## TiNiGe in Pnma, #62
DFT-r2SCAN results
atomic volume: 13.7 Å3/atom

## RbZn₄As₃ in P4/mmm, #123, (001)-plane biaxial strain: -1.5%
DFT-r2SCAN results
remark: doubtful: the k-mesh, or the interpolation on it, may be too coarse
lowest zone-centre optic mode frequency (negative when imaginary): 28.16 1/cm

## La₂RuAlO₆ in P4/mmm, #123
DFT-PBEsol results
near-Fermi-level density of states (DOS, window half-width ≈ 0.2 eV): 0.358 states/eV per atom

## InAlSb₂ in P3m1, #156, -1% [112̄0] uniaxial strain
PET-OMAD-S (machine-learned potential) results
lowest zone-centre optic mode frequency (negative when imaginary): 37.40 1/cm

## ZrTa₄C₅ in R3̄m, #166, +1.6% [0001] uniaxial strain
DFT-PBEsol results
near-Fermi-level density of states (DOS, window half-width ≈ 0.2 eV): 0.287 states/eV per atom
E_strain: 3.898 meV atom⁻¹
σ (uniaxial, tension positive): 6.914 GPa

## BaAg₃Ga₄ in P4/mmm, #123
PET-OMat-S (machine-learned potential) results
remark: without LO-TO splitting
highest Γ-point phonon frequency: 163 1/cm

## BaCuO₂ in Pmma, #51
DFT-r2SCAN results
near-Fermi-level density of states (DOS, window half-width ≈ 0.2 eV): 0.296 states/eV per atom
spin polarisation near the Fermi level: 24.31 %
largest local spin magnetic moment μ_spin: 0.524 μB
total-energy difference E − E_Cmcm: 80.83 meV atom⁻¹

## BaPd2SbBi in Pmm2, +2.4% biaxial strain in the (001) plane, other dimensions held
DFT-PBE results
avg. NN distance r_NN: 2.967 Å
shortest Pd nearest-neighbour distance: 2.763 Å
longest Pd–neighbour distance in the first coordination sphere: 2.870 Å

## Ge₄SnSiN₈ in R3m, #160, (0001)-plane biaxial strain: -1%
DFT-PBEsol results
atomic volume: 10.0 Å3/atom

## Cs₂AgGaCl₆ in P3̄m1, #164, +2.4% uniaxial deformation along [0001], cell otherwise fixed
SCAN results
electron effective mass m*: 0.79 m0

## SnSi₃O₈ in P3, #143
rigid-ion Morse (force field) results
atomic volume: 18.5 Å3/atom

## TiTa₂CN₂ in P3̄m1, #164
PET-OMat-S (machine-learned potential) results
atomic volume: 10.6 Å3/atom

## In3GaSe2S2 in P3m1, at 3 GPa
PET-MAD-S 1.6+D3(BJ) (machine-learned potential) results
atomic volume: 24.6 Å3/atom

## Ge₂VBiS₅ in P3m1, #156, under 1.5 GPa pressure
rVV10 results
net spin moment: 0.22 μB per atom

## 15R-SiC, -0.5% [0001] uniaxial strain
DFT-PBEsol results
atomic volume: 10.3 Å3/atom
experiment: unstrained SiC (P3m1): volume = 10.33 Å³/atom (diffraction)

## AlB₅N₆ in P6̄2m, #189, -1.5% [11̄00] uniaxial strain
PBE+D3 results
computed E_g^dir: 3.757 eV

## AlBNP in P6̄m2, #187
PBE+D3(BJ) results
atomic volume: 14.0 Å3/atom

## CuAl2O4 in Fd-3m
PBEsol+D3(BJ) results
remark: doubtful: it includes the strain energy of another functional's geometry
enthalpy of formation: -2.30 eV/atom
experiment: formation enthalpy = -1824 kJ/mol, or -2.701 eV/atom (powder, DSC of the reaction with CO)

## Lu₂GaAlO₆ in R3, #146
MS2 results
electron effective mass m*: 0.35 m0

## CdHg₃S₂Se₂ in P3m1, #156
Stillinger-Weber (force field) results
remark: without LO-TO splitting
highest Γ-point phonon frequency: 344 1/cm

## MgCaCl₄, 2D slab
DFT-PBE results
ionisation energy: 8.20 eV

## KLiTe₂ in P6₃/mmc, #194, under 6 GPa pressure
DFT-PBEsol results
lowest zone-centre optic mode frequency (negative when imaginary): -28.75 1/cm

## GaAlAs₂ in P2/m, #10
PET-OMat-S (machine-learned potential) results
atomic volume: 24.4 Å3/atom

## HfZrGe₂O₈ in I4̄m2, #119
SevenNet-0 (machine-learned potential) results
atomic volume: 12.0 Å3/atom

## Co₃Cu₂ in C2/m, #12, (100)-plane biaxial strain: +1.6%
DFT-PBEsol results
net spin moment: 0.98 μB per atom

## bcc Bi
PW91 results
remark: doubtful: it includes the strain energy of another functional's geometry
total-energy difference E − E_Cmce: 55.61 meV atom⁻¹

## TaAs₂ in P6₂22, #180
PET-OMat-S (machine-learned potential) results
remark: without LO-TO splitting
highest Γ-point phonon frequency: 207 1/cm
experiment: TaAs2 (monoclinic, C2/m): highest zone-centre phonon = 286.3 cm⁻¹ (single crystal, 10 K, polarized Raman scattering)

## FeGa₃ in P4₂/mnm, #136
LAK results
electron effective mass m*: 0.97 m0

## alpha-cristobalite SiO₂, +2% [110] uniaxial strain
DFT-PBEsol results
computed energy band gap: 5.51 eV
experiment: unstrained SiO2 (amorphous): band gap = 8.9 eV (approximate)

## Ni₃Cu in I4/mmm, #139, +3% [110] uniaxial strain
DFT-PBE results
mean lateral strain ε_lat: -0.945 %

## Mn₂ZnAl in P4/mmm, #123, strained +2.25% in shear between [110] and [001]
DFT-PBE results
net spin moment: 1.26 μB per atom

## NbW₂Mo₃S₆Se₆ in P6̄2m, #189, +1.5% [0001] uniaxial strain
rev-vdW-DF2 results
remark: doubtful
near-Fermi-level density of states (DOS, window half-width ≈ 0.4 eV): 0.203 states/eV per atom